With SevenNet-l3i5 (machine-learned potential), we obtain for K5AgO2S (P4/mmm) an average volume per atom of 28.5 Å³ per atom.
With PET-OMat-S (machine-learned potential), we obtain for InMnSi (Pmmm, #47) an average volume per atom of 17.9 Å³ per atom.
Calculations on monoclinic Ga$_{2}$S$_{3}$ (Cc, #9) (+1.2% biaxial strain in the (001) plane) with SevenNet-0 (machine-learned potential) yield an average volume per atom of 23.0 Å³ per atom. Measurements on unstrained Ga2S3 (Cc) find a volume of 21.34 Å³/atom (294 K, diffraction).
With PET-OMAD-S (machine-learned potential), we obtain for Ta5Zn (P-62m) an average volume per atom of 17.4 Å³ per atom.
Calculations on CdIn$_{4}$Mg$_{4}$Zn$_{3}$ (P-43m, #215) with HSE12s yield an average volume per atom of 23.2 Å³ per atom.
Calculations on MoPtTe$_{4}$ (P-3m1, #164) with DFT-LDA yield an average volume per atom of 23.9 Å³ per atom.
With HSE, we obtain for Ag$_{2}$SrTe$_{2}$ (Fmmm, #69) an average volume per atom of 28.0 Å³ per atom.
With HISS, we obtain for CuNb$_{5}$ (Cmmm, #65) an average volume per atom of 16.9 Å³ per atom.
With vdW-DF2, we obtain for Pd$_{3}$SrZn$_{2}$ (P6/mmm, #191) an average volume per atom of 20.6 Å³ per atom.
Calculations on AlAsGaInP$_{2}$ (C222$_{1}$, #20) with r²SCAN yield an average volume per atom of 22.8 Å³ per atom.
With LAK, we obtain for BiS$_{2}$Se$_{2}$Tl$_{2}$Y (P2/m, #10) an average volume per atom of 30.1 Å³ per atom.
With PET-OMAD-S+D3(BJ) (machine-learned potential), we obtain for WMo3Se8 (P-6m2) (+0.75% uniaxial strain along [11-20]) an average volume per atom of 18.8 Å³ per atom.